Computed values

Compound & Symmetry & Case & Method & Remark & Result & experiment \\
\hline
tetragonal Cu2 Ni1 Ta1 & P4mm & - & r2SCAN-L & - & cell volume per atom 13.1 Å³ per atom & - \\
tetragonal Fe1 O1 Pd1 Te1 & P4/nmm & - & MACE-MPA-0 (machine-learned potential) & doubtful: this method may have relaxed the cell to another structure than the given one & cell volume per atom 17.5 Å³ per atom & - \\
cubic Cs1 Rb1 Te1 & F$\bar{4}$3m & - & PET-MAD-S 1.6 (machine-learned potential) & - & v$_L$ (polycrystal) 2.390 km s⁻¹; transverse elastic wave velocity in the polycrystal 1.316 km s⁻¹; Debye temperature from elastic constants 114.3 K & - \\
trigonal Ca2 Mg1 Se3 & P$\bar{3}$m1 & fixed Ca$_2$MgS$_3$ cell & DFT-PBEsol & - & lowest ω$_{opt}$(Γ) (< 0 if imaginary) 117.7 cm⁻¹; mean clamped-ion dielectric constant 6.479; orientationally averaged refractive index in the long-wavelength limit 2.546; birefringence Δn (n$_e$ − n$_o$) 0.007 & - \\
ScIn2AlN4 & Amm2 & - & DFT-PBEsol & without LO-TO splitting & highest-frequency Γ mode without LO–TO splitting 642 cm⁻¹ & - \\
RbSrCO3F & P-6m2 & -1% biaxial strain in the (10-10) plane & DFT-PBEsol & - & total (electronic + ionic) dielectric constant 7.8 & - \\
Pb2SeTe & P4/nmm & +2.4% biaxial strain in the (001) plane, other dimensions held & DFT-HSE06 & - & lowest ω$_{opt}$(Γ) (< 0 if imaginary) -62.24 cm⁻¹ & - \\
orthorhombic Al1 Ga2 Ge2 Ir1 Sc3 & Amm2 & - & r2SCAN+SOC & - & N(E) within ~0.2 eV of E$_F$ 0.269 states/eV per atom & - \\
monoclinic Ga1 In1 S1 Se1 & C2/m & - & r2SCAN+rVV10 & - & ΔH$_f$ -0.64 eV/atom & - \\
CaRhO6Br & P312 & on the lattice of CaRhO6I & DFT-r2SCAN & - & average nearest-neighbor distance 1.968 angstrom; average distance from the Br site to its 6 nearest neighbors 1.903 angstrom & - \\
Sr2AuP & Fm-3m & - & DFT-PBEsol & doubtful & total (electronic + ionic) dielectric constant 42.4 & - \\
Hf4RhIn & P4/mmm & +2.4% biaxial strain in the (001) plane & PET-OMAD-S (machine-learned potential) & without LO-TO splitting & highest-frequency Γ mode without LO–TO splitting 162 cm⁻¹ & - \\
FeSi-type RuSi & - & under biaxial strain of +0.75% in the (001) plane & PBEsol+DMFT & - & largest long-lived d-shell local moment in the paramagnetic state 0.051 Bohr magnetons; maximum instantaneous local moment of a d shell 1.420 Bohr magnetons & - \\
PbHgSTe & Pmm2 & - & DFT-PBEsol & doubtful: it relaxed to a cell whose proportions differ from the given one's by over 8% & m$_e$* 0.40 m_0 & - \\
hexagonal Cs1 La2 O4 Rb1 & P$\bar{6}$m2 & under biaxial strain of +1.5% in the (0001) plane & DFT-r2SCAN & without LO-TO splitting & highest-frequency Γ mode without LO–TO splitting 421 cm⁻¹ & - \\
monoclinic Al3 As1 In3 P5 & Cm & fixed In$_3$Al$_3$P$_5$Sb cell & DFT-r2SCAN & without LO-TO splitting & highest-frequency Γ mode without LO–TO splitting 414 cm⁻¹ & - \\
trigonal BaSi2 & P-3m1 & - & r2SCAN+D3(BJ) & - & N(E) within ~0.2 eV of E$_F$ 0.299 states/eV per atom; average band velocity magnitude at E$_F$ 5.787 10⁵ m/s & - \\
monoclinic Cd3 Hg1 S1 Se2 Te1 & Cm & - & DFT-r2SCAN & - & cell volume per atom 29.6 Å³ per atom & - \\
tetragonal Be1 Cl4 Li2 & I$\bar{4}$2m & - & DFT-PBEsol & - & ΔH$_f$ -1.71 eV/atom & Be1 Cl4 Li2 (phase not stated): formation enthalpy = -1.9544 eV/atom (298 K) \\
rhombohedral Au1 Ca2 Pt3 & R$\bar{3}$m & - & DFT-r2SCAN & - & ρ 12.42 g/cc; average nearest-neighbor distance 2.884 angstrom; cell length a 5.465 angstrom; lattice constant c 13.38 angstrom; average distance from the Pt site to its 6 nearest neighbors 2.732 angstrom & - \\
rhombohedral Ba1 Ca1 Ga1 Pd1 & R3m & - & PET-OMAD-S (machine-learned potential) & without LO-TO splitting & highest-frequency Γ mode without LO–TO splitting 191 cm⁻¹ & - \\
wurtzite CdS & P6$_3$mc & -1.5% [1$\bar{1}$00] uniaxial strain & Stillinger-Weber (force field) & - & strain energy per atom 1.853 meV per atom; applied uniaxial stress (σ > 0 for tension) -1.595 GPa & - \\
cubic Ir1 Sn2 & Fm$\bar{3}$m & - & r2SCAN+SOC & - & cell volume per atom 21.5 Å³ per atom & volume = 21.22 Å³/atom (diffraction) \\
WMo2S5Se & P3m1 & - & SevenNet-0 (machine-learned potential) & doubtful: it includes the strain energy of another functional's geometry & ΔH$_f$ -0.86 eV/atom & - \\